First-principles data

Task: estimate the PET-OMAD-S+D3(BJ) (machine-learned potential) result for rhombohedral IIn2N (space group No. 160).
Answer: volume per atom 24.0 Å³ per atom

Q: What does PET-OMat-S (machine-learned potential) give for orthorhombic Ni2Pt (space group No. 71) (uniaxial strain ∥ [100]: -1%)?
A: The volume per atom is 12.5 Å³ per atom.

Q: What does CHGNet 0.3.0 (machine-learned potential) give for L12 NbRu3 (space group Pm-3m) (-0.8% biaxial strain in the (001) plane)?
A: The volume per atom is 15.0 Å³ per atom.

Q: What does DFT-PBEsol give for alpha-trizinc diphosphide (space group No. 137) (-3% equibiaxial strain in (100))?
A: The volume per atom is 17.3 Å³ per atom.
Experimentally, unstrained Zn3P2 (P42/nmc) has a volume of 18.59 Å³/atom (diffraction).

Q: What does PBE+D3(BJ) give for rock-salt indium(III) phosphide (space group No. 225)?
A: The volume per atom is 20.4 Å³ per atom.
In the lab, InP (F-43m) shows a volume of 25.41 Å³/atom (diffraction).

Task: estimate the DFT-PBEsol result for trigonal CSi5 (space group No. 164).
Answer: volume per atom 16.5 Å³ per atom

Q: What does DFT-PBEsol give for siderite (ferrous carbonate)?
A: The volume per atom is 9.4 Å³ per atom.
In the lab, FeCO3 (R-3c) shows a volume of 9.75 Å³/atom (diffraction).

Q: What does DFT-r2SCAN give for orthorhombic N3NbTaTi (space group No. 44) (uniaxial strain ∥ [010]: +1%)?
A: The volume per atom is 10.4 Å³ per atom.

Task: estimate the PET-OMAD-S+D3(BJ) (machine-learned potential) result for W2Mo2S3Se5 (space group P3m1) (+0.8% biaxial strain in the (0001) plane).
Answer: volume per atom 18.0 Å³ per atom

Q: What does PET-MAD-S 1.6+D3(BJ) (machine-learned potential) give for orthorhombic silver(I) nitrite (AgNO2) (space group No. 44)?
A: The volume per atom is 13.0 Å³ per atom.
Experiment gives it a volume of 14.10 Å³/atom (diffraction).

Q: What does DFT-PBEsol give for tetragonal AlW2Zn (space group No. 123)?
A: The volume per atom is 14.9 Å³ per atom.

Task: estimate the DFT-PBEsol result for trigonal SSiSr3 (space group No. 156) (under an applied pressure of 2 GPa).
Answer: volume per atom 30.0 Å³ per atom

Q: What does DFT-PBEsol give for δ-tungsten mononitride (space group No. 187) (uniaxial strain ∥ [11-20]: -1.5%)?
A: The volume per atom is 10.0 Å³ per atom.
When unstrained WN (P-6m2) is measured, the volume is 10.23 Å³/atom (diffraction).

Q: What does PET-OMat-S (machine-learned potential) give for monoclinic Ga2In3N6Sc (space group No. 8)?
A: The volume per atom is 14.3 Å³ per atom.

Task: estimate the DFT (LDA) result for monoclinic MoS2Se2W (space group No. 8) (-0.5% equibiaxial strain in (100)).
Answer: volume per atom 18.4 Å³ per atom

Task: estimate the BLYP result for rock-salt lithium chloride (space group No. 225) (uniaxial strain ∥ [111]: -1%).
Answer: volume per atom 17.7 Å³ per atom
Experiment gives unstrained LiCl (Fm-3m) a volume of 17.00 Å³/atom (diffraction).

Q: What does DFT-PBE give for orthorhombic O8W3 (space group No. 65) (+1.5% equibiaxial strain in (001))?
A: The volume per atom is 12.0 Å³ per atom.

Task: estimate the SevenNet-0 (machine-learned potential) result for Ca2Hg3Si (space group R-3m).
Answer: volume per atom 24.3 Å³ per atom

Q: What does MACE-MPA-0 (machine-learned potential) give for SrPbTiSnSe6 (space group F-43m)?
A: The volume per atom is 27.4 Å³ per atom.

Q: What does PET-OMAD-S (machine-learned potential) give for Ti2TaNbSi2Ge2 (space group Pmm2) (-1% biaxial strain in the (010) plane)?
A: The volume per atom is 15.3 Å³ per atom.

Q: What does DFT-r2SCAN give for hexagonal GeIr2Pd2Si (space group No. 187)?
A: The volume per atom is 14.1 Å³ per atom.

Task: estimate the DFT (LDA) result for Sc2GaN3 (space group I4/mmm).
Answer: volume per atom 10.4 Å³ per atom

Task: estimate the DFT-r2SCAN result for FeB-type TiSi (space group Pnma) (+3.6% biaxial strain in the (001) plane).
Answer: volume per atom 15.6 Å³ per atom

Task: estimate the DFT-PBE result for In4P2AsSb (space group Pmm2) (+0.75% uniaxial strain along [010]).
Answer: volume per atom 29.7 Å³ per atom